Cd₂HgSTe₂ (Cm, #8) was studied in r²SCAN (remark: without LO-TO splitting), where its highest-frequency Γ mode without LO–TO splitting equals 254 cm^-1.
HfZrMoIr (F-43m) was studied in RPA@r2SCAN, where its formation energy per atom equals -0.6 eV per atom.
Within HSE06, CsSiO₆I (P312, #149) is found to have a theoretical smallest direct gap of 5.205 eV.
ordered CdS₀.₄Se₀.₂Te₀.₄ (C2/m, #12) was studied in r²SCAN, where its density of states within about 0.2 eV of the Fermi energy equals 0.097 states/eV per atom.
Within r²SCAN, c-BAs (at 3 GPa) (remark: without LO-TO splitting) is found to have a highest-frequency Γ mode without LO–TO splitting of 711 cm^-1. Measurements on BAs (zinc blende, F-43m) at ambient pressure find a highest zone-centre phonon of 697.7 cm⁻¹ (single crystal, Raman spectroscopy).
YTiAg4 (Cmmm) was studied in PET-OMat-S (machine-learned potential), where its formation energy per atom equals -0.1 eV per atom.
Within rVV10, ordered AsSbS₁.₅Te₁.₅ (R3̄m, #166) is found to have a formation energy per atom of -0.1 eV per atom.
Li₂Ca₂SbBi (P6̄m2, #187) was studied in GGA-PBEsol, where its lowest optical phonon frequency at Γ (imaginary shown as negative) equals -69.73 cm^-1.